DFT results

Crystal, Symmetry, Case, expt., Method, Theoretical band gap [eV]
rhombohedral La6MoO12, R-3, under 2 GPa, -, HSE06, 3.71
rhombohedral GaAlO3, R3m, under 1.5 GPa, "GaAlO3 (alloy, R-3c): band gap 6.45 eV (film, XPS energy-loss onset)", HSE06+D3(BJ), 4.39
tetragonal beryllium telluride (BeTe), P42/mnm, under uniaxial strain of -2% in the [110] direction, unstrained BeTe (F-43m): band gap 2.8 eV (indirect), HISS+SOC, 2.49
B19 TiAu, -, (001)-plane biaxial strain: +0.5%, -, LDA, 0.00